crystal, space group, case, method, remark, result, measured
In8TeSeS6, Cm, -, r2SCAN+D3(BJ)-ATM, -, electron band mass 0.45 m_e, -
cubic Sc6MgCdC2, Fm-3m, -, SCAN, doubtful: it includes the strain energy of another functional's geometry, formation energy per atom -0.5 eV per atom, -
monoclinic Sn6Ge3PbSi2, C2, -, RPBE, -, electronic density of states near the Fermi level (within about 0.4 eV) 0.081 states/eV per atom, -
hexagonal Nb2MoN3, P-6m2, "N-site C (CN) (next to 3 Mo and 3 Nb), 1 out of 12", DFT-PBE, -, electronic density of states near the Fermi level (within about 0.4 eV) 0.243 states/eV per atom, -
tetragonal Al2CoCu, P4/mmm, "(110) surface plane, 4.0-Å-thick slab", DFT-PBEsol, -, electronic density of states near the Fermi level (within about 0.2 eV) 0.852 states/eV per atom, -
rhombohedral Sb2SeTe2, R3m, "nanosheet, 1L", PBE+D3(BJ), -, formation energy per atom -0.1 eV per atom, -
orthorhombic InGa3P3As, Amm2, -, DFT-PBE, -, enthalpy of mixing ΔH_mix from the Amm2 end members In4P3As and Ga4P3As 37.15 meV atom⁻¹, -
tetragonal PbWO4, -, "(001) surface plane, 6.1-Å-thick slab", DFT-PBEsol, -, conduction band minimum below the vacuum level 3.9 eV, -
cubic diamond (C), -, "(111) surface plane, film thickness: 18.5 Å, termination: H", PBE0@PBE, -, calculated min. direct gap 3.868 eV, "bulk C (diamond, Fd-3m): smallest direct gap 7.3 eV"
tetragonal V2ON, P4/mmm, -, DFT-r2SCAN, -, electronic density of states near the Fermi level (within about 0.4 eV) 0.963 states/eV per atom; enthalpy of mixing ΔH_mix from the Fm-3m end members VO and VN -15.33 meV atom⁻¹, -
monoclinic Sn3Si2GeC6, Cm, -, DFT-PBE, -, "relative permittivity εr (electronic contribution, averaged over directions) 8.761", -
monoclinic Na3Ag2Cl5, C2/m, "Cl-site O (OCl) (site 1 of 3), 1 out of 15", SevenNet-l3i5 (machine-learned potential), -, substitution energy E_sub 2.5 eV, -
rock-salt TaC, Fm-3m, "(001) surface plane, 11.2-Å-thick slab", WC, -, electronic density of states near the Fermi level (within about 0.2 eV) 0.333 states/eV per atom, -
NiAl, -, "thin film exposing the (11-20) face, ≈8-Å-thick layer, film plane {110} in the underlying cubic frame, outermost Al exchanged for In", rev-vdW-DF2, -, electronic density of states near the Fermi level (within about 0.2 eV) 0.706 states/eV per atom, -
orthorhombic TiSi, Cmmm, "(010) surface plane, 8.2-Å-thick slab", DFT-r2SCAN, -, electronic density of states near the Fermi level (within about 0.2 eV) 0.737 states/eV per atom, -
rhombohedral LiRhF6, R-3, "Rh-site Ir (IrRh), 1 out of 4", DFT-PBE, "doubtful: the run may have ended in a false, metastable or unconverged electronic or spin state", substitution energy E_sub 0.0 eV, -
tetragonal MgSn3O4, I4mm, "nanosheet, 1L", DFT (LDA), -, electron band mass 1.24 m_e, -
beta-Li3N, P63/mmc, "neutral Li-on-N antisite, 24-atom cell, Li-rich", DFT-PBE, doubtful: it includes the strain energy of another functional's geometry, E_form 5.3 eV, -
monoclinic ordered MoS0.5Se1.5, P2/m, -, PBE+D3(BJ), -, calculated band gap 0.7 eV, -
monoclinic H4CdZnO4, P2/m, "nanosheet, 1L", HSE06@PBE, -, E_vac − E_VBM 5.5 eV, -
beta-GaS, P63/mmc, -, HSE06@PBE, -, calculated band gap 2.2 eV, "band gap 2.58 eV (2H beta layered hexagonal, 300 K, optical absorption)"
trigonal VSiC2, P3m1, "neutral antisite Si on the C sublattice (Si(C)) (next to 4 V), 32 atoms per supercell", LAK, "doubtful: the average over energy may be far from the value at the Fermi level itself, and can even change the other way", electronic density of states near the Fermi level (within about 0.4 eV) 0.351 states/eV per atom, -
rhombohedral CdHg3Zn4Se8, R3m, -, Stillinger-Weber (force field), -, elastic modulus C44 19.22 GPa; frequency of the highest optical mode at Γ in the computed cell 317.2 1/cm; enthalpy of mixing ΔH_mix from the R3m end members CdZnSe2 and HgZnSe2 0.106 meV atom⁻¹; polycrystalline Poisson's ratio ν (Hill average) 0.320; polycrystalline longitudinal elastic wave velocity vl 3.724 km/s; transverse acoustic velocity vT in polycrystalline form 1.916 km/s, -
MoO3-II, -, "O-site H (HO) (site 2 of 3), 1 out of 24", r2SCAN+rVV10, "doubtful: the moment doesn't fit the electron count, so bands are partly filled on this k-mesh", total spin magnetic moment of the cell 0.556 Bohr magnetons; maximum spin magnetic moment on a single atom 0.068 Bohr magnetons, -
tetragonal B2PSb, P-4m2, -, DFT (LDA), -, calculated band gap 0.5 eV, -
ilmenite-type LiNbO3, -, -, vdW-DF2, doubtful: it includes the strain energy of another functional's geometry, formation energy per atom -2.9 eV per atom, "LiNbO3 (R3c): formation enthalpy -1338 kJ/mol, or -2.774 eV/atom"
orthorhombic BiSeI, Pnma, "(010) surface plane, 4.2-Å-thick slab", DFT-HSE06, -, calculated band gap 2.8 eV, bulk BiSeI (Pnma): optical gap 1.28 eV (optical absorption)
KBBF (KBe2BO3F2), -, "B-site Si (SiB), 1 out of 4", HSE06@PBE, -, calculated maximum bandgap in the neighbourhood of the Fermi energy 3.053 eV; calculated gap between the highest occupied and lowest unoccupied levels 3.016 eV; total spin magnetic moment of the cell 1 Bohr magnetons; maximum spin magnetic moment on a single atom 0.265 Bohr magnetons, "undoped KBe2BO3F2 (R32): optical gap 9.7 eV (7 K, lowest)"
orthorhombic ordered Ge0.5Sn0.5O2, Cmmm, -, DFT-PBE, -, formation energy per atom -1.6 eV per atom, -
orthorhombic TiTaAl4, Amm2, "(010) surface plane, 5.8-Å-thick slab", DFT-PBEsol, -, electronic density of states near the Fermi level (within about 0.2 eV) 0.623 states/eV per atom, -
rhombohedral AgCu, R-3m, "(11-20) surface plane, 8.3-Å-thick slab", DFT-r2SCAN, -, surface energy σ 1.2 J/m^2, -
rhombohedral ScInAl2N4, R3m, "neutral antisite In on the Sc sublattice (InSc), 32 atoms per supercell, pure elements as reference", PET-MAD-S 1.6 (machine-learned potential), -, E_form 4.9 eV, -